Simulation summary

Sc2AlN3 [I4/mmm, #139] by PET-MAD-S 1.6 (machine-learned potential) => volume 10.4 Å³/atom
In2GaAlSe6 [R3, #146], [11-20] axis strained uniaxially by -0.5% by PET-MAD-S 1.6 (machine-learned potential) => volume 23.3 Å³/atom
InGa2P2As [Imm2, #44] by MACE-MPA-0 (machine-learned potential) => volume 23.6 Å³/atom
rock-salt ZrN, biaxially strained by +1% in the (001) plane by r²SCAN => volume 12.3 Å³/atom; vs measured: unstrained ZrN (Fm-3m): volume = 11.99 Å³/atom (diffraction)
Li2TaNbO6 [Amm2, #38], biaxially strained by +1.5% in the (100) plane by GGA-PBE => volume 14.7 Å³/atom
Ba2ZrPbO6 [P4/mmm, #123], [001] axis strained uniaxially by -1% by GGA-PBEsol => volume 15.0 Å³/atom
BaEuSn2O6 [P4/mmm, #123] by PET-OMat-S (machine-learned potential) => volume 14.3 Å³/atom
NiPt [Pm-3m, #221] by GGA-PBE => volume 13.3 Å³/atom
zinc-blende GaN [F-43m], at 10 GPa by LDA => volume 10.6 Å³/atom; vs measured: GaN (P63mc) at ambient pressure: volume = 11.52 Å³/atom (diffraction)
InTe [C2/m, #12] by PBE+D3(BJ) => volume 30.5 Å³/atom; vs measured: InTe (Fm-3m): volume = 29.22 Å³/atom (diffraction)
erniggliite (Tl2As2SnS6), [0001] axis strained uniaxially by +1% by GGA-PBE => volume 27.2 Å³/atom; vs measured: unstrained Tl2As2SnS6 (P-3): volume = 25.17 Å³/atom (diffraction)
T′-La2CuO4 by GGA-PBEsol => volume 14.0 Å³/atom; vs measured: La2CuO4 (Cmce): volume = 13.63 Å³/atom (diffraction)
HgBe3S3Se [P3m1, #156] by GGA-PBE => volume 17.8 Å³/atom
ScInSi2O7 [C2, #5] by GGA-PBEsol => volume 11.8 Å³/atom
FeI3O9 [P6_3, #173] by GGA-PBE (remark: not the ground state) => volume 15.7 Å³/atom
Sn8STe7 [Pmmm] by PET-OMat-S (machine-learned potential) => volume 31.9 Å³/atom
LuSbPNF2 [Pm, #6], biaxially strained by +0.8% in the (010) plane by GGA-PBE => volume 18.5 Å³/atom
KAgCl2 [P-3m1, #164] by PW91 => volume 26.5 Å³/atom
In2Ga2AlN5 [C2221], +1% uniaxial strain along [010] by GFN1-xTB (tight binding) => volume 14.4 Å³/atom
Ge5Si [Imm2, #44], biaxially strained by +0.5% in the (001) plane by optB88-vdW => volume 23.7 Å³/atom
HfTiMoN3 [P3m1, #156], biaxially strained by -1.5% in the (11-20) plane by GGA-PBEsol => volume 10.0 Å³/atom
moncheite (PtTe2), [0001] axis strained uniaxially by +1% by rev-vdW-DF2 => volume 25.2 Å³/atom; vs measured: unstrained PtTe2 (P-3m1): volume = 24.43 Å³/atom (diffraction)
4H-ZnSe, biaxially strained by +3.6% in the (0001) plane by Stillinger-Weber (force field) => volume 23.7 Å³/atom; vs measured: unstrained ZnSe (F-43m): volume = 22.55 Å³/atom (diffraction)
zincite (ZnO) by Tersoff (force field) => volume 11.8 Å³/atom; vs measured: volume = 11.90 Å³/atom (293 K, diffraction)